First-principles data

At the HSE06 level, cubic Al3InSe4 (Pm-3m, #221) (uniaxial strain ε = -0.8% along [110]) shows an E(ε) − E(0) of 0.213 meV atom⁻¹ and a uniaxial stress σ (positive in tension) of -0.490 GPa. At the AM05 level, Sn2GePb5 (Cmm2) shows a near-Fermi-level density of states (DOS, window half-width ≈ 0.2 eV) of 0.225 states/eV per atom. According to PBEsol+DMFT, 2H-barium nickelate (P63/mmc, #194) (ε_biax = -1.5% in the (10-10) plane) has a largest lasting magnetic moment of any d shell in the paramagnetic regime of 0.035 Bohr magnetons and a maximum short-time (τ = 0) d-shell moment of 1.178 Bohr magnetons. At the MACE-MPA-0 (machine-learned potential) level, rhombohedral CrRu2In (R-3m, #166) (remark: not the ground state) shows a formation energy of 0.13 eV per atom. At the LDA level, In2Al2SbAs3 (P-4m2) (-1.5% uniaxial strain along [001]) shows a mean atomic volume of 26.1 A^3/atom. At the PBEsol level, BaSr3Cu2O4Se2 (I4mm) shows a v_L (polycrystal) of 4.640 km s⁻¹, a v_t (polycrystal) of 2.615 km s⁻¹ and a Debye characteristic temperature from elastic data of 331.3 K. According to AM05, orthorhombic MoNi5 (Cmmm, #65) (remark: doubtful: it includes the strain energy of another functional's geometry) has a formation energy of -0.06 eV per atom. At the SevenNet-l3i5 (machine-learned potential) level, tetragonal Na2N3I (P4/mbm, #127) shows a lowest Γ-point phonon frequency excluding acoustic modes (imaginary reported as negative) of -32.78 cm^-1. At the PBEsol level, orthorhombic Zr2AuP (Amm2, #38) shows a resistivity ρ at 300 K of 65.5 micro-ohm cm. At the MS2 level, TiZnGe (P-6m2) shows a calculated bandgap of 0.00 eV. At the TPSSh level, orthorhombic PbTi2O5 (Pmmn, #59) (under 1.5 GPa) shows a calculated bandgap of 3.04 eV. According to r2SCAN+D3(BJ), trigonal GaSnSe3 (P-31m, #162) (ε_biax = +0.75% in the (0001) plane) has a cell length a of 6.651 Å, a length of lattice vector c of 6.823 Å, a calculated density of 5.403 g/cm3, a mean nearest-neighbour (NN) spacing of 2.579 Å, a minimum first-shell distance around Se of 2.559 Å and a largest Se–ligand distance in the first coordination shell of 2.658 Å. At the r2SCAN level, tetragonal Ca2Zn2OSe2F2 (I4/mmm, #139) (remark: without LO-TO splitting) shows an ω_max(Γ) of 501 cm^-1. According to PET-OMat-S+D3(BJ) (machine-learned potential), SrGaAs (P3m1) (remark: without LO-TO splitting) has an ω_max(Γ) of 202 cm^-1. At the r2SCAN+D3(BJ) level, hexagonal LaInO3 (lanthanum indate) (P63/mmc, #194) shows a lowest Γ-point phonon frequency excluding acoustic modes (imaginary reported as negative) of 71.01 cm^-1, an average ε_∞ of 4.175, a zero-frequency electronic refractive index (directional average) of 2.043 and an extraordinary minus ordinary refractive index of -0.026. According to LDA, HfNb4 (R-3m) (on the lattice of TiNb4) has a calculated bandgap of 0.00 eV. At the r2SCAN level, phi-AgIn2 (remark: doubtful: the k-mesh, or the interpolation on it, may be too coarse) shows a cell length a of 6.853 Å and a length of lattice vector c of 5.735 Å. As measured, it has a = 6.883, c = 5.615 Å (CuAl2 type). At the r2SCAN level, tetragonal MnPtNi2N (P4/mmm, #123) (remark: doubtful) shows a mean atomic volume of 11.2 A^3/atom. At the HSE06 level, AgAlTe2 (I-42d) (-1.6% biaxial strain in the (110) plane) shows a calculated E_g (direct) of 2.118 eV. Experimentally, unstrained AgAlTe2 (chalcopyrite, I-42d) has a band gap of 2.27 eV (direct). According to r2SCAN+rVV10, trigonal BaCoAsO6 (P312, #149) has a formation energy of -1.72 eV per atom. At the MVS level, trigonal SnPt2S4Se2 (P3m1, #156) shows a conduction-band effective mass of 0.51 m₀. At the PET-MAD-S 1.6 (machine-learned potential) level, LiHg2BSe4 (I-4) (-3% biaxial strain in the (001) plane) (remark: without LO-TO splitting) shows an ω_max(Γ) of 567 cm^-1. At the PBEsol level, rhombohedral Ba2CoAl (R3m, #160) (same cell size and shape as Ba2CoGa) shows a lowest Γ-point phonon frequency excluding acoustic modes (imaginary reported as negative) of 40.08 cm^-1. According to SevenNet-l3i5 (machine-learned potential), rhombohedral KCuF2 (R-3m, #166) (remark: without LO-TO splitting) has an ω_max(Γ) of 584 cm^-1. At the PET-MAD-S 1.6 (machine-learned potential) level, Sr7CaP4 (R3m) shows a formation energy of -1.05 eV per atom. At the PBEsol level, cubic Zr6Sn2O (Fm-3m, #225) shows a near-Fermi-level density of states (DOS, window half-width ≈ 0.2 eV) of 1.103 states/eV per atom. According to HSE06, orthorhombic GeSiO4 (Cmmm, #65) (+2% biaxial strain in (001), no Poisson relaxation) has a calculated E_g (direct) of 4.776 eV. At the PBEsol level, cubic BaGeF6 (barium hexafluorogermanate) (Fm-3m, #225) shows a mean atomic volume of 20.9 A^3/atom. Experimentally, BaGeF6 (R-3m) has a volume of 13.63 Å³/atom (diffraction). At the PBEsol level, orthorhombic InGa2AlSb2As2 (Amm2, #38) shows a v_L (polycrystal) of 4.281 km s⁻¹, a v_t (polycrystal) of 2.385 km s⁻¹ and a Debye characteristic temperature from elastic data of 263.4 K. According to HSE06, orthorhombic Hf3NbN4 (Pmm2, #25) has a near-Fermi-level density of states (DOS, window half-width ≈ 0.2 eV) of 0.455 states/eV per atom. At the r2SCAN+rVV10 level, half-Heusler TaFeSb (F-43m, #216) shows a harmonic mean of the directional hole effective masses of 0.915 m₀. According to LAK, tetragonal Zr4Se3S (I4mm, #107) has a near-Fermi-level density of states (DOS, window half-width ≈ 0.4 eV) of 0.563 states/eV per atom.